First-principles data

Task: estimate the LDA result for MnPt4Pd3 (space group I4/mmm, no. 139) (remark: doubtful: it includes the strain energy of another functional's geometry).
Answer: E_form -0.12 eV/atom

Task: estimate the vdW-DF-C09 result for Au4SnGeSb2 (space group Cmmm).
Answer: density of electronic states g(E) within roughly 0.4 eV on either side of the Fermi level 0.429 states/eV per atom

Q: What does HSE06+BSE give for BeS (space group P-3m1, no. 164)?
A: The binding energy Eb of the lowest-energy direct exciton is 0.736 eV, the E_opt (first bright exciton) is 5.322 eV and the refractive index n at 589 nm with electron-hole interaction is 2.292.

Task: estimate the GGA-PBEsol result for KPbTa2O6 (space group Fm-3m).
Answer: E_form -2.48 eV/atom

Task: estimate the rev-vdW-DF2 result for HCl (space group Pm-3m, no. 221) (under 1.5 GPa).
Answer: density of electronic states g(E) within roughly 0.2 eV on either side of the Fermi level 0.885 states/eV per atom, mean Fermi speed 4.176 10⁵ m/s and enthalpy difference with respect to the Pnma structure 1647 meV/atom

Task: estimate the GGA-PBEsol result for B3Al5As3Sb5 (space group R3m, no. 160).
Answer: G_VRH 35.34 GPa, Hill-averaged Young's modulus 90.35 GPa, elastic stiffness c11 108.7 GPa, elastic stiffness c12 41.33 GPa, elastic stiffness c13 39.99 GPa and elastic stiffness c33 159.8 GPa

Q: What does rev-vdW-DF2 give for S (space group C2/c) (at 8 GPa)?
A: The average electron effective mass is 0.55 m₀.

Task: estimate the PBEsol+DMFT result for LaNiSn2 (space group Cmcm, no. 63).
Answer: maximum PM-phase persistent d-shell moment 0.058 μB, largest unscreened (instantaneous) d-shell local moment 0.954 μB and mass enhancement m*/m 1.125

Q: What does GGA-PBEsol give for Mn3P (space group I-4, no. 82) (-0.8% [001] uniaxial strain)?
A: The volume is 10.5 Å3/atom.
When unstrained Mn3P (I-4) is measured, the volume is 12.13 Å³/atom (diffraction).

Task: estimate the r²SCAN result for ordered Cu3VS2Te0.5Se1.5 (space group Cm, no. 8) (+1% (001) biaxial strain).
Answer: volume 21.3 Å3/atom

Task: estimate the LDA+SOC result for MgHgZn4Te6 (space group P3m1, no. 156) (remark: doubtful: it includes the strain energy of another functional's geometry).
Answer: E_form -0.37 eV/atom

Q: What does HSE06+D3(BJ) give for Ta2Re2S5Te3 (space group P3m1) (remark: doubtful: it includes the strain energy of another functional's geometry)?
A: The E_form is -0.61 eV/atom.

Q: What does PBEsol+SOC give for Lu2Ni3MnGe4 (space group P-4m2, no. 115)?
A: The density of electronic states g(E) within roughly 0.2 eV on either side of the Fermi level is 0.552 states/eV per atom, the largest atomic spin magnetic moment is 1.991 μB and the highest atom-resolved orbital moment mL in absolute value is 0.021 μB.

Task: estimate the r²SCAN result for Mn2CrGaO6 (space group R3, no. 146).
Answer: magnetization M 0.50 μB per atom

Q: What does GGA-PBEsol give for Cd2SiO4 (space group I4/mmm)?
A: The volume is 10.5 Å3/atom.

Task: estimate the DD-r2SCANH result for Cu2O (space group Pn-3m, no. 224) (shear strain of +2.25% between the [110] and [001] directions).
Answer: theoretical electronic band gap 1.77 eV
As measured, unstrained Cu2O (Pn-3m) has a band gap of 2.1 eV (direct).

Task: estimate the vdW-DF2 result for VMn2Si (space group P4/mmm) (+1.5% biaxial strain in the (001) plane).
Answer: density of electronic states g(E) within roughly 0.2 eV on either side of the Fermi level 0.766 states/eV per atom, mean Fermi speed 2.251 10⁵ m/s, spin polarization P close to the Fermi level -72.52 %, largest atomic spin magnetic moment 0.626 μB, MAE (positive for easy axis) -0.005 meV/atom and volumetric magnetocrystalline anisotropy Kmc (positive for easy axis, negative for easy plane) -0.067 MJ/m³

Task: estimate the PET-OMat-S (machine-learned potential) result for HfTa2Co3Zn6 (space group Cmm2, no. 35).
Answer: E_form -0.10 eV/atom

Q: What does r²SCAN give for MnCo4Ni (space group P2/m)?
A: The volume is 11.3 Å3/atom.

Task: estimate the PET-OMat-S (machine-learned potential) result for Na2InAlTe4 (space group I-4) (remark: doubtful: it relaxed to a cell whose proportions differ from the given one's by over 8%).
Answer: wavenumber of the lowest-lying optical phonon at the Brillouin zone centre (negative if imaginary) 32.55 cm⁻¹

Q: What does GGA-PBEsol give for ScPO4 (space group P6222) (remark: without LO-TO splitting)?
A: The highest phonon wavenumber at q = 0 (without LO–TO splitting) is 1162 cm⁻¹.

Q: What does HSE06 give for WC-type MoC?
A: The density of electronic states g(E) within roughly 0.2 eV on either side of the Fermi level is 0.156 states/eV per atom and the mean Fermi speed is 6.278 10⁵ m/s.

Task: estimate the GGA-PBEsol result for ordered Cd0.125Hg0.375Mg0.5S0.25Se0.75 (space group Cm, no. 8) (-2% [010] uniaxial strain) (remark: doubtful: the gap is so narrow that the bands may be inverted).
Answer: average electron effective mass 0.06 m₀

Task: estimate the HSE12s result for Sr4PbSeI2 (space group P2/m, no. 10).
Answer: theoretical Eg (direct) 0.237 eV